Simulation summary

Q: What does HSE03 give for Ag3 Ti1 in P63/mmc, hexagonal (+2% biaxial strain in the (0001) plane)?
A: The computed E_gap is 0.0 eV.

Task: estimate the optB88-vdW result for HfAu5Al4 in P4/mmm (on the lattice of HfIr5Al4).
Answer: computed E_gap 0.0 eV

Task: estimate the GFN1-xTB (tight binding) result for Ge3Si6C in Cm (+1.5% uniaxial strain along [001]).
Answer: atomic volume 21 A^3/atom

Q: What does DD-RSH-CAM give for ordered YSc0.5In0.5N2 in Pmmm, orthorhombic (at 5 GPa)?
A: The computed E_gap is 1.7 eV.

Q: What does r2SCAN meta-GGA give for Cd1 Se1 Te2 Zn2 in Imm2, orthorhombic?
A: The lattice parameter a is 4.328 angstrom, the unit-cell edge length b is 12.90 angstrom, the unit-cell parameter c is 6.140 angstrom, the crystal density is 5.594 g/cm3 and the ⟨dNN⟩ is 2.556 angstrom.

Q: What does r2SCAN meta-GGA give for Cu2 Ru1 in Immm, orthorhombic (on the lattice of AgCu2) (remark: doubtful: it relaxed to a cell whose proportions differ from the given one's by over 8%)?
A: The DOS within ~0.2 eV of EF is 1.231 states/eV per atom, the ⟨vF⟩ is 2.691 10⁵ m/s, the direction-averaged ωp is 4.836 eV and the (ρλ)_avg over directions is 7.962 10⁻¹⁶ Ω m².

Q: What does PBEsol+D3(BJ) give for Cs3 La3 S3 Se1 Te2 in Cm, monoclinic?
A: The computed E_gap is 1.6 eV.

Q: What does rVV10 give for HfTeSe in C2/m (remark: without LO-TO splitting)?
A: The ω_max(Γ) is 193 1/cm.

Q: What does HSE06 hybrid DFT give for Ag1 Ga2 Ni2 in P-3m1, trigonal?
A: The atomic volume is 15 A^3/atom.

Q: What does r2SCAN meta-GGA give for ScSnSbTe4 in R3m (-1% uniaxial strain along [0001])?
A: The computed E_gap is 0.4 eV.

Q: What does r2SCAN meta-GGA give for B3 P2 Sb1 in Imm2, orthorhombic (+1.2% uniaxial strain along [100])?
A: The strain energy is 1.866 meV/atom and the σ_uniaxial (tensile > 0) is 3.738 GPa.

Task: estimate the mTASK result for Co1 Ge2 in P-62m, hexagonal (remark: doubtful).
Answer: spin polarization near the Fermi level -42.19 %

Task: estimate the HSEsol result for Be1 Mn3 Te4 in Cm, monoclinic.
Answer: computed E_gap 2.6 eV

Task: estimate the SevenNet-l3i5 (machine-learned potential) result for Hf1 Pt1 Ru1 Sb2 Ti1 in Cc, monoclinic.
Answer: atomic volume 21 A^3/atom

Task: estimate the r2SCAN+D4 result for wurtzite ZnSe in P63mc.
Answer: min. optical phonon freq. at Γ (imag. as negative) 53.79 1/cm, average electronic part of the relative permittivity 6.288 and static refractive index n(0) averaged over directions 2.508
Measurements on ZnSe (phase not stated) find an electronic permittivity of 5.9 (optical dielectric constant) and a refractive index of 2.39 (single crystal, at 10600 nm, cubic).

Task: estimate the r2SCAN+rVV10 result for Au1 Ni1 Rh4 in P4/mmm, tetragonal.
Answer: DOS within ~0.2 eV of EF 1.488 states/eV per atom

Q: What does GGA-PBEsol give for ordered NbNiSi0.25Ge0.75 in I4mm, tetragonal?
A: The formation energy is -0.6 eV atom⁻¹.

Task: estimate the HSE06+D3(BJ) result for ordered SiS0.5Te0.5Se in Cm, monoclinic (remark: without LO-TO splitting).
Answer: ω_max(Γ) 562 1/cm

Q: What does r2SCAN meta-GGA give for SrMg2Rh in R3m?
A: The phonon-limited basal-plane resistivity at 300 K is 17.64 micro-ohm cm, the phonon-limited resistivity along the c axis at 300 K is 40.18 micro-ohm cm, the electron-phonon coupling strength λ is 0.293 and the 300 K electron mean free path is 9.871 nm.

Q: What does rev-vdW-DF2 give for Hf3 S5 Se1 in R3, rhombohedral (remark: doubtful: it includes the strain energy of another functional's geometry)?
A: The formation energy is -1.7 eV atom⁻¹.

Q: What does PET-OMat-S (machine-learned potential) give for Ge2 Pt1 in Pnnm, orthorhombic?
A: The atomic volume is 18 A^3/atom.
In experiments on it, the volume is 17.39 Å³/atom (diffraction).

Task: estimate the GGA-PBEsol result for PtCu2Al2 in Cm.
Answer: room-temperature resistivity 11 micro-ohm cm

Task: estimate the PET-OMat-S (machine-learned potential) result for Ir1 Nb1 Ta2 in P4/mmm, tetragonal.
Answer: atomic volume 17 A^3/atom

Q: What does r2SCAN meta-GGA give for Cl2 Mn1 O2 Sr2 in I4/mmm, tetragonal (+1.6% uniaxial strain along [001])?
A: The min. optical phonon freq. at Γ (imag. as negative) is 87.63 1/cm.

Q: What does MACE-MPA-0 (machine-learned potential) give for ordered Mg0.25Hg0.75S in P3m1, trigonal (+6.75% shear strain between [1-100] and [0001]) (remark: without LO-TO splitting)?
A: The ω_max(Γ) is 307 1/cm.

Q: What does r2SCAN meta-GGA give for B1 Br2 Cs1 Mg1 O3 Zn1 in R3, rhombohedral?
A: The min. optical phonon freq. at Γ (imag. as negative) is 30.65 1/cm, the average electronic part of the relative permittivity is 2.446, the static refractive index n(0) averaged over directions is 1.564 and the optical birefringence (extraordinary minus ordinary) is 0.025.

Task: estimate the HSE06 hybrid DFT result for Al2 Ba1 O9 Sr2 Zr1 in P-3m1, trigonal (-0.5% biaxial strain in the (0001) plane).
Answer: DOS within ~0.4 eV of EF 0.455 states/eV per atom, strain energy 0.568 meV/atom and average in-plane stress (tensile positive) -1.594 GPa

Task: estimate the r2SCAN meta-GGA result for ordered Rb0.5Na0.5IO3 in Pm, monoclinic (remark: without LO-TO splitting).
Answer: ω_max(Γ) 804 1/cm

Q: What does GGA-PBEsol give for Cd1 Ga1 In1 Se2 Te2 in C2, monoclinic (+2.4% uniaxial strain along [001])?
A: The min. optical phonon freq. at Γ (imag. as negative) is 48.16 1/cm.

Q: What does GGA-PBEsol give for BaLaTi2O5 in P4/mmm?
A: The single-crystal elastic constant C33 is 210.8 GPa, the single-crystal elastic constant C44 is 78.77 GPa, the ν_VRH is 0.268, the aggregate compressional wave velocity VP is 6.671 km s⁻¹, the transverse wave speed cT in a polycrystalline solid is 3.754 km s⁻¹ and the Debye temperature from elastic constants is 526.5 K.

Q: What does AFQMC give for cubic KZnF3?
A: The cohesive energy per atom is 3.804 eV atom⁻¹.

Task: estimate the r2SCAN meta-GGA result for Al2 In2 N1 P3 in Amm2, orthorhombic (-3% biaxial strain in the (001) plane) (remark: without LO-TO splitting).
Answer: ω_max(Γ) 600 1/cm